DFT results

Within PBE, ThCr2Si2-type SrPd2Sb2 is found to have a formation energy of -0.74 eV/atom.
Within PET-OMAD-S (machine-learned potential), Ag5CuIn2 [Pmm2, orthorhombic] is found to have a mean atomic volume of 17.0 A^3/atom.
YScN2 [P4/mmm, tetragonal] was studied in r²SCAN, where its mean atomic volume equals 13.1 A^3/atom.
Within PBEsol, tantalum phosphide (TaP) [I4_1md, tetragonal] (-1.5% axial strain in the [100] direction) is found to have a mean atomic volume of 15.4 A^3/atom.
Within PBEsol, hexagonal lanthanum bromide (biaxially strained by +2.4% in the (0001) plane) is found to have an ε⊥ (normal to the (0001) plane) of -2.225 %.
NiPd3Ge4 [Pm, monoclinic] (biaxially strained by +2.4% in the (001) plane) was studied in r²SCAN, where its DOS within ~0.2 eV of EF equals 0.256 states/eV per atom.
Within LDA, Cs2Ag2TiSe4 [P4_2/mcm, tetragonal] is found to have a mean atomic volume of 28.2 A^3/atom.
Sc2InAl2N5 [Immm] (+1.5% uniaxial strain along [100]) was studied in PET-OMat-S (machine-learned potential), where its mean atomic volume equals 10.8 A^3/atom.
Within GW (G0W0@PBEsol), double perovskite BYNO is found to have a calculated direct gap Eg,dir of 4.466 eV. In the lab, it shows a band gap of 3.8 eV (powder, diffuse reflectance).
Within PBEsol, Al4P3As [R3m, rhombohedral] is found to have a mean atomic volume of 21.1 A^3/atom.
bismuth monotelluride (BiTe) [R-3m, rhombohedral] (biaxially strained by +2.25% in the (0001) plane) was studied in PET-MAD-S 1.6 (machine-learned potential) (remark: doubtful: it relaxed to a cell whose proportions differ from the given one's by over 8%), where its mean atomic volume equals 33.5 A^3/atom. In experiments on unstrained BiTe (P-3m1), the volume is 33.94 Å³/atom (diffraction).
Within r²SCAN, Pt [Fm-3m] (at 8 GPa) is found to have a DOS within ~0.2 eV of EF of 1.688 states/eV per atom, an average Fermi velocity of 4.439 10⁵ m/s and a melting point of 1909 K. In the lab, Pt (Fm-3m) at ambient pressure shows a melting point of 1769 °C (freezing point).
CoNiAl2 [P4/mmm, tetragonal] (external pressure of 12 GPa) was studied in r²SCAN, where its mean atomic volume equals 10.9 A^3/atom.
Within rigid-ion Morse (force field), Sn3SiO8 [Immm, orthorhombic] is found to have a bulk modulus of 226 GPa.
Mn2Ni [P4/nmm, tetragonal] was studied in optB86b-vdW, where its formation energy equals 0.00 eV/atom.
Mn2CoNiSb2 [R3m] (at 6 GPa) was studied in SevenNet-0 (machine-learned potential), where its mean atomic volume equals 15.9 A^3/atom.
Within PBEsol, BaCaFeH6 [F-43m, cubic] is found to have a calculated direct gap Eg,dir of 1.219 eV.
AlB6N4P3 [Cm, monoclinic] was studied in PBEsol, where its mean atomic volume equals 8.6 A^3/atom.
Within PET-OMAD-S (machine-learned potential), ferroelectric LiNbO3 [R3c] is found to have a bulk modulus of 111 GPa. Experiment gives LiNbO3 (R3c) a bulk modulus of 112 GPa.
Within optB88-vdW, PbZrS3 [R3m] is found to have a mean atomic volume of 25.5 A^3/atom. As measured, PbZrS3 (Pnma) has a volume of 23.63 Å³/atom (diffraction).
AlGa3P4 [P-43m] (+2.4% biaxial strain in the (001) plane, other dimensions held) was studied in HSE06@PBE, where its calculated bandgap equals 2.11 eV.
Within rev-vdW-DF2, CdGePSb [R3m] is found to have a calculated bandgap of 0.00 eV.
NiHf2O5 [Cmcm, orthorhombic] was studied in PBE+U, where its unit cell dimension a equals 4.006 Å, its lattice constant b equals 10.26 Å and its cell length c equals 10.41 Å.
Within r²SCAN, aluminum phosphate (AlPO4) [I-4, tetragonal] (biaxially strained by -0.75% in the (001) plane) is found to have a unit cell dimension a of 4.960 Å, a cell length c of 7.411 Å, a volumetric mass density of 2.222 g/cc, an average distance from each atom to its closest neighbor of 1.563 Å, a shortest P–X distance (X in the first shell) of 1.527 Å and a longest P bond length in the first coordination shell of 1.527 Å. In experiments on unstrained AlPO4 (I-4), a = 4.85, c = 6.6 Å (diffraction). In experiments on unstrained AlPO4 (berlinite, P3121), the density is 2.62 g/cm³ (calculated from X-ray cell).
Within PBEsol, GeSi7 [Amm2, orthorhombic] (+0.5% axial strain in the [001] direction) is found to have a minimum optical phonon frequency ω_min at the Γ point (imaginary modes negative) of 82.81 cm-1.
PtNi2 [Immm, orthorhombic] was studied in PBEsol, where its net magnetic moment μ equals 0.57 μB per atom.
Within PET-OMat-S (machine-learned potential), Ta6VSiC4 [P-6m2, hexagonal] (remark: without LO-TO splitting) is found to have an ω_max(Γ) of 643 cm-1.
ScLuAl2O6 [I-42m] was studied in MACE-MPA-0 (machine-learned potential), where its minimum optical phonon frequency ω_min at the Γ point (imaginary modes negative) equals -263.1 cm-1.
Within PBE, monoclinic sodium carbonate (biaxially strained by +2.4% in the (100) plane) is found to have a calculated direct gap Eg,dir of 3.755 eV.
Within PBEsol, BaCd4La [F-43m, cubic] (+0.75% axial strain in the [001] direction) is found to have a calculated bandgap of 0.00 eV.
Within LAK, TiMo [R-3m, rhombohedral] is found to have a mean atomic volume of 17.0 A^3/atom.
Within r²SCAN, YSiGeNbO8 [I-4m2, tetragonal] is found to have a formation energy of -2.85 eV/atom.